Computed values

| Crystal | Space group | Case | Theory | Average volume per atom [Å^3/atom] | experiment |
|---|---|---|---|---|---|
| HfAg2 | P4/nmm | at 7.5 GPa | hybrid DFT (HSE06) | 18 | - |
| Hf2TiSe3Te3 | P3m1 | - | rVV10 | 28 | - |
| AuInSe4 | C2/m | - | HSEsol+SOC | 23 | - |
| Nb2Ti2CN2 | Imm2 | - | DFT (r2SCAN) | 12 | - |
| Cu3VS2Te2 | Cmm2 | - | PET-OMat-S (machine-learned potential) | 23 | - |
| ZrPtSe2Te2 | C2/m | - | optB88-vdW | 26 | - |
| MoO3 | P63 | - | LC-ωPBE | 12 | MoO3 (Pnma): volume = 12.68 Å³/atom (diffraction) |
| V2Mn3 | I4/mmm | - | DFT-PBEsol | 11 | - |